4H-germanium (space group P6₃/mmc), started as P63/mmc
functional: DFT-PBEsol
volume: 22.8 Å3/atom
observed: Ge (Fd-3m): volume = 22.63 Å³/atom (diffraction)

antifluorite dilithium selenide (space group Fm-3m), +1% biaxial strain in the (001) plane
functional: PBEsol on HSE06 bands with spin–orbit coupling
orientation-averaged electron mobility at 300 K: 112.2 cm² V⁻¹ s⁻¹
electron mobility (strain-plane average, 300 K): 124.9 cm² V⁻¹ s⁻¹
cross-plane electron mobility (normal to the strained plane, 300 K): 86.84 cm² V⁻¹ s⁻¹
one-third of the trace of the hole mobility tensor at 300 K: 26.27 cm² V⁻¹ s⁻¹
μp (∥ strained plane, avg., 300 K): 25.36 cm² V⁻¹ s⁻¹
μp normal to the strained plane at 300 K: 28.10 cm² V⁻¹ s⁻¹